rev-vdW-DF2 predicts that Pb4S2SeTe [Pmm2] has a theoretical minimum direct band gap of 0.433 eV.
PBEsol predicts that monoclinic HfO2 [P21/c] (at 5 GPa) (remark: doubtful) has a hole eff. mass (directional harmonic avg.) of 1.939 m_0.
PBE+U predicts that Ir$_4$Eu$_2$Mg$_{17}$ [I-42m, no. 121] has an a of 10.09 Å and a c lattice constant of 9.995 Å.
EAM (force field) gives L12 NiFe$_3$ [Pm-3m, no. 221] (under uniaxial strain of +1% in the [001] direction, other dimensions fixed) an E(ε) − E(0) of 0.774 meV per atom and a uniaxial stress σ (positive in tension) of 2.308 GPa.
rev-vdW-DF2 gives B2 OsHf ((111) biaxial strain, ε$_∥$ = +2%, ε$_⊥$ = 0) (remark: without LO-TO splitting) a highest Γ-point phonon frequency of 147 1/cm.
PBEsol predicts that Ge$_3$PbC$_4$ [P3m1, no. 156] has a density of states within about 0.2 eV of the Fermi energy of 0.497 states/eV per atom.
Stillinger-Weber (force field) gives sphalerite (ZnS) (ε_[110] = -0.8%, uniaxial) a cell volume per atom of 20 Å³ per atom. When unstrained ZnS (F-43m) is measured, the volume is 19.78 Å³/atom (diffraction).
SevenNet-l3i5 (machine-learned potential) gives Nb$_3$SnPb$_2$O$_9$ [P4/mmm, no. 123] a formation enthalpy of -1.9 eV atom⁻¹.